Calculated properties

According to LDA, SnPbSi6 (tin lead silicide) [R3m] has a computed VBM–CBM gap of 0.0 eV.
At the RPBE level, ordered Al0.5In0.5N [R-3m] (same cell size and shape as ScInN2) shows a computed direct gap Eg,dir of 0.759 eV. Experiment gives Al0.5In0.5N (alloy, wurtzite, P63mc) an optical gap of 2.56 eV (film, sputtered on sapphire, degenerate n-type 10^20-10^21 cm-3, Burstein-Moss shifted).
At the GFN1-xTB (tight binding) level, AlB3N4 [Imm2] (remark: doubtful: it relaxed to a cell whose proportions differ from the given one's by over 8%) shows a directionally averaged hole effective mass (harmonic mean) of 1.355 m0.
According to HSE03, ordered Ti0.5Hf0.5O2 [F-43m] (same cell size and shape as GeHfO4) has a computed VBM–CBM gap of 5.9 eV. As measured, Ti0.5Hf0.5O2 (orthorhombic, Pbcn) has an optical gap of 3.42 eV (nanostructure, nanocrystalline sputtered film, allowed indirect transition, optical transmission).
According to SevenNet-0+D3(BJ) (machine-learned potential), ordered Mg0.75Zn0.25O [R-3m] (under biaxial strain of -3% in the (0001) plane) has an E_strain of 19.15 meV atom⁻¹ and a mean in-plane stress (negative in compression) of -11.61 GPa.
At the MACE-MPA-0 (machine-learned potential) level, cubic TiSrO3 [Pm-3m] (same cell size and shape as BaTiO3) shows a lowest optical phonon frequency at Γ (imaginary shown as negative) of -239.8 cm^-1.
At the PBEsol level, TaSi2C3 [P3m1] shows an atomic volume of 12 Å³/atom.
According to PBEsol, Pb2ZrTiO6 (lead zirconium titanium oxide) [P4mm] (-3% [110] uniaxial strain) (remark: doubtful: it relaxed to a cell whose proportions differ from the given one's by over 8%) has a computed direct gap Eg,dir of 2.314 eV.
According to r2SCAN, SrAg2ZrSe4 (strontium silver zirconium selenide) [Cmm2] (same cell size and shape as SrAg2ZrTe4) has a computed direct gap Eg,dir of 2.045 eV.
According to PBE+D3(BJ), VReS4 (vanadium rhenium sulfide) [P-3m1] (+1.5% biaxial strain parallel to (0001), zero out-of-plane strain) has a computed VBM–CBM gap of 0.0 eV.
According to PBE, NaYF4 (sodium yttrium fluoride) [R-3m] has a ΔEf of -3.7 eV/atom. In the lab, NaYF4 (alloy, P-6) shows a formation enthalpy of -2311 kJ/mol, or -3.992 eV/atom (298 K, oxide melt solution calorimetry).
At the MACE-MPA-0+D3(BJ) (machine-learned potential) level, pyrite-type CdSe2 shows a ΔEf of -0.4 eV/atom.
According to vdW-DF, HfVO4 (hafnium vanadium oxide) [P-4m2] has an average DOS within approximately ±0.2 eV of the Fermi level of 0.265 states/eV per atom, a spin polarisation near the Fermi level of 100 % and a maximum local spin moment of 1.022 μB.
At the LDA level, a sheet of ZrHf2S6 (zirconium hafnium sulfide) shows a computed direct gap Eg,dir of 1.099 eV.
At the HSE06 level, MgCr2Se4 (magnesium chromium selenide) [Fd-3m] (at 5 GPa) shows a computed VBM–CBM gap of 1.5 eV.
According to PBE, Si clathrate VIII (under uniaxial strain of +3.6% in the [001] direction, other dimensions fixed) has an E_strain of 12.82 meV atom⁻¹ and a uniaxial stress (tension positive) of 5.081 GPa.
At the revPBE level, Ti2NbN3 (titanium niobium nitride) [C2/m] (remark: doubtful: it includes the strain energy of another functional's geometry) shows a ΔEf of -1.5 eV/atom.
According to MACE-MPA-0 (machine-learned potential), SnWO5 [Amm2] (+1% biaxial strain in the (010) plane) has an E_strain of 3.374 meV atom⁻¹ and a mean in-plane stress (negative in compression) of 3.632 GPa.
At the RPBE level, HfRh3 [Pm-3m] (at 12 GPa) shows a computed VBM–CBM gap of 0.0 eV. When HfRh3 (Cu3Au type, Pm-3m) at ambient pressure is measured, the band gap is 0 eV (a metal, no gap).
According to LDA, TiPtNi2Si4 (titanium platinum nickel silicide) [Pm] (+1.5% [001] uniaxial strain) has an average DOS within approximately ±0.2 eV of the Fermi level of 0.497 states/eV per atom.
At the PBE level, ordered In1.5Al0.5O3 [R32] (R3 ordering, 38% unlike pairs) shows an electron effective mass of 0.19 m0.
At the r2SCAN level, ordered GeS0.5Te0.5 [Pm] (+1.6% biaxial strain parallel to (001), zero out-of-plane strain) shows a computed VBM–CBM gap of 0.4 eV.
According to optB88-vdW, AlBN2 [Pmm2] has a computed VBM–CBM gap of 2.8 eV.
According to PBEsol, YInN2 (yttrium indium nitride) [R-3m] (remark: doubtful: it includes the strain energy of another functional's geometry) has a ΔEf of -0.9 eV/atom.
At the PET-OMAD-S (machine-learned potential) level, Sn3HfF10 (tin hafnium fluoride) [Pmmm] (at 12 GPa) shows an atomic volume of 12 Å³/atom.
According to PBE0, ceria (CeO2) [Fm-3m] (+1.5% shear strain between [110] and [001]) has a computed VBM–CBM gap of 4.2 eV. In the lab, unstrained CeO2 (Fm-3m) shows a band gap of 3.15 eV.
At the PET-OMat-S (machine-learned potential) level, W7Ru intermetallic [P-4m2] shows an elastic stiffness c44 of 81.70 GPa, a polycrystalline Poisson's ratio ν (Hill average) of 0.327, an aggregate compressional wave velocity VP of 4.876 km s⁻¹, an isotropic aggregate VS of 2.474 km s⁻¹ and an elastic Debye temperature θD of 326.5 K.
According to SevenNet-l3i5 (machine-learned potential), V2Ta4C3N3 [P-62m] has an atomic volume of 10 Å³/atom.
According to SevenNet-0 (machine-learned potential), BaSrHf2O6 (barium strontium hafnium oxide) [P4/mmm] (at 3 GPa) has an atomic volume of 14 Å³/atom.
At the PBEsol level, a sheet of TiPbPBr (on the lattice of ZrPbPBr) shows an avg. NN distance rNN of 2.580 angstrom, an out-of-plane distance between the outermost atoms of 6.883 angstrom and a mean bond length between the Ti site and its 5 nearest neighbours of 2.563 angstrom.
According to PET-OMat-S (machine-learned potential), Mo3Ru6Co intermetallic [P3m1] (under biaxial strain of -1.5% in the (0001) plane) has an atomic volume of 14 Å³/atom.
According to PBEsol, L12 Ru3Nb (under biaxial strain of -1.6% in the (001) plane) has an atomic volume of 14 Å³/atom.